PET-OMat-S (machine-learned potential) gives hexagonal BaSi2 (P6_3/mmc) a volume of 26 Å³/atom. Experimentally, BaSi2 (P-3m1) has a volume of 25.20 Å³/atom (diffraction).

SCAN+rVV10 gives PtTeI2 (P21/m) (remark: doubtful: it includes the strain energy of another functional's geometry) a formation energy of -0.5 eV/atom.

HISS gives orthorhombic Cu2GeS2Se (Imm2) (remark: doubtful) a theoretical band gap of 1.3 eV.

DFT-r2SCAN predicts that rhombohedral BaHfTe3 (R-3c) has a mean electron effective mass of 0.17 m_e.

vdW-DF-cx predicts that tetragonal TiPtFeAl (I-4m2) has a net magnetic moment of 0.2 μB/atom.

PET-OMat-S (machine-learned potential) gives tetragonal Ag5Cu3 (P4/mmm) (-0.75% uniaxial strain along [110]) (remark: without LO-TO splitting) a highest zone-center phonon frequency of 212 cm-1.

SevenNet-l3i5 (machine-learned potential) gives trigonal InB2N3 (P3m1) a lowest optical phonon at the zone centre (negative if imaginary) of 48.56 cm⁻¹.

DFT-HSE06 gives rhombohedral Ga2B5As2Sb5 (R3m) a density of states within about 0.4 eV of the Fermi level of 0.104 states/eV per atom.

PET-OMAD-S (machine-learned potential) gives tetragonal ordered Mg0.5Cd0.5O (I-42d) (remark: without LO-TO splitting) a highest zone-center phonon frequency of 538 cm-1.

r2SCAN+D4 predicts that fluorite-type LaH2 (Fm-3m) has a theoretical band gap of 0.0 eV. Experiment gives it a band gap of 0 eV (a metal, no gap).

PET-MAD-S 1.6 (machine-learned potential) predicts that tetragonal BeZnSnSiP4 (I-4) has an elastic constant C44 of 65.01 GPa, a Poisson's ratio (Hill average) of 0.235, a longitudinal speed of sound in a polycrystal of 6.310 km/s, a transverse speed of sound in a polycrystal of 3.713 km/s and an elastic Debye temperature of 454.9 K.

PET-MAD-S 1.6 (machine-learned potential) gives hexagonal V3InC2 (P6_3/mmc) (remark: without LO-TO splitting) a highest zone-center phonon frequency of 666 cm-1.

DFT-PBEsol gives tetragonal Ti2Pt2GeSi (P-4m2) a theoretical smallest direct gap of 0.896 eV.

DFT-r2SCAN predicts that tetragonal Hf3Zn2In (P4/mmm) (+0.5% uniaxial strain along [001]) has a volume of 19 Å³/atom.

DFT-PBEsol predicts that tetragonal TiTaCoAl5 (P4/mmm) (on the lattice of TiTaNbAl5) has a theoretical band gap of 0.0 eV.

optB86b-vdW gives hexagonal BaSnTe (P-6m2) a formation energy of -0.8 eV/atom.